Simulation summary

α-manganese molybdate by r2SCAN+D3 (remark: D3 may have made this false) -> a-axis length 10.442 Å, length of lattice vector b 9.429 Å, lattice parameter c 7.121 Å, lattice parameter β 106.94 °; vs experiment: a = 10.469, b = 9.516, c = 7.143 Å (single crystal, single-crystal X-ray diffraction, on the paper's own axes)
Ge2 Mn1 Na2 Se6 (space group I4/mcm, No. 140) by r2SCAN+rVV10 -> cohesive energy per atom 3.47 eV atom⁻¹